DFT results

Sc4COCl4, neutral V(Sc) (next to 1 C, 3 Cl and 2 O) in a sheet, 20-atom cell, from the pure elements
functional: DFT (PBEsol)
defect formation energy: 2.86 eV

CdGa4As4Se (Cm, #8), neutral Cd(Ga) (site 1 of 4), 30-atom cell
functional: DFT (PBE)
remark: doubtful
net spin moment of the cell: 0.005 μB
largest spin moment on one atom: 0.000 μB

Cd5Se4S (F222, #22)
functional: DFT (PBE)
volume: 29.0 Å³/atom

GeSi3O8 (Cmmm, #65), F(O) (site 3 of 3), 1 in 32
functional: r2SCAN+D3(BJ)-ATM
substitution energy: 3.43 eV

W4Ge3Si5 (Amm2, #38)
functional: DFT (r2SCAN)
density of states within about 0.4 eV of the Fermi level: 0.148 states/eV per atom

Sn2CGe (P3m1, #156)
functional: DFT (PBEsol)
density of states within about 0.2 eV of the Fermi level: 0.211 states/eV per atom
mean Fermi velocity: 4.070 10⁵ m/s

Mg2ZnCl6, atomically thin sheet
functional: DFT (LDA)
ionization energy: 8.08 eV

K2Se3 (Cmc21), (110) surface, 17.9 Å film
functional: HSE06@PBE
calculated band gap: 1.55 eV

rocksalt hafnium carbide, (110) surface plane, 6.6 Å film
functional: DFT (r2SCAN)
calculated band gap: 0.00 eV

yttrium nickel borocarbide (I4/mmm, #139), Mn(Ni), 25% Mn
functional: PW91
density of states within about 0.4 eV of the Fermi level: 0.433 states/eV per atom
spin polarisation near the Fermi level: -36.71 %
net spin moment of the cell: 1.385 μB
largest spin moment on one atom: 1.543 μB

NiPt (C2/m), (100) surface, 17.4 Å film
functional: DFT (PBE)
surface energy: 1.66 J/m2

RuAl, (110) film, about 11 Å thick
functional: DFT (PBE)
lattice constant a: 3.004 Å
lattice constant b: 4.248 Å
mean distance to the nearest neighbour: 2.586 Å
height between the outermost atoms: 8.442 Å

InGaAl2O6 (R3, #146), neutral V(Al) (site 2 of 2), 40-atom cell
functional: DFT (PBEsol)
mean outward shift of the defect site's first shell of neighbours: 0.241 Å
largest shift of a host atom: 0.384 Å

1T-tantalum disulfide
functional: rVV10
density of states within about 0.4 eV of the Fermi level: 0.481 states/eV per atom

potassium tetrachloropalladate(II) (P4/mmm, #123), Na(K), 1 in 8
functional: HSE06@PBE
calculated gap between filled and empty levels: 2.938 eV

In2GaP3 (Imm2, #44), neutral In(Ga), 30-atom cell, from the pure elements
functional: optB88-vdW
remark: doubtful: it includes the strain energy of another functional's geometry
defect formation energy: 0.60 eV

wurtzite cadmium sulfide, (10-10) surface plane, 14.6 Å film
functional: HSE06@PBE
electron affinity: 4.41 eV
expt.: CdS (P63mc): electron affinity = 4.5 eV

ZrSeTe (P3m1), sheet, 2 layers
functional: rev-vdW-DF2
remark: doubtful
work function: 5.18 eV

RbNaF2 (P4/mmm, #123), (110) surface plane, 10.6 Å film
functional: DFT (PBEsol)
ionization energy: 5.60 eV

Sc3AlIn2N6 (Cm, #8)
functional: DFT (PBEsol)
volume: 11.2 Å³/atom

GaAlAs2 (P3m1, #156), Hg(Al), under -0.8% of biaxial strain in the (0001) plane, 1 in 9
functional: DFT (r2SCAN)
calculated widest gap near the Fermi level: 1.038 eV
calculated gap between filled and empty levels: 0.000 eV

cristobalite-type aluminum phosphate (I-4, #82)
functional: DFT (PBE)
volume: 16.0 Å³/atom
expt.: AlPO4 (P3121): volume = 12.89 Å³/atom (diffraction)

Ti4CN3 (Cmmm, #65), neutral O(i), 32-atom cell, from the pure elements
functional: SevenNet-l3i5 (machine-learned potential)
defect formation energy: 0.75 eV

TaNbO5 (C2/m, #12)
functional: DFT (LDA)
calculated band gap: 1.65 eV

BaSrTiSnO6 (F-43m)
functional: RPBE
calculated band gap: 3.11 eV

HfSiC2 (R3m, #160)
functional: DFT (PBE)
volume: 13.4 Å³/atom

Cs2SiCl5F (I4mm)
functional: DFT (r2SCAN)
density: 3.098 g/cm³
mean distance to the nearest neighbour: 2.412 Å
lattice constant a: 7.187 Å
lattice constant c: 10.18 Å
mean distance from F to its nearest neighbour: 1.659 Å
mean distance from Cl to its nearest neighbour: 2.239 Å

WTe2, sheet
functional: RPBE
ionization energy: 4.58 eV

Sn2Pt2S3Se5, atomically thin sheet
functional: DFT (PBE)
energy of formation: -0.40 eV/atom

Pb2F2ClBr (P4mm, #99), S(Cl), 1 in 4
functional: DFT (PBE)
net spin moment of the cell: 1 μB
largest spin moment on one atom: 0.689 μB

InGaAlN3 (P21, #4), (001) surface plane, 9.8 Å film
functional: DFT (r2SCAN)
electron affinity: 4.29 eV

cubic boron nitride, neutral B(i), 32-atom cell
functional: r2SCAN+rVV10
calculated widest gap near the Fermi level: 1.835 eV
calculated gap between filled and empty levels: 0.000 eV
expt.: undoped BN (cubic, F-43m): band gap = 6.4 eV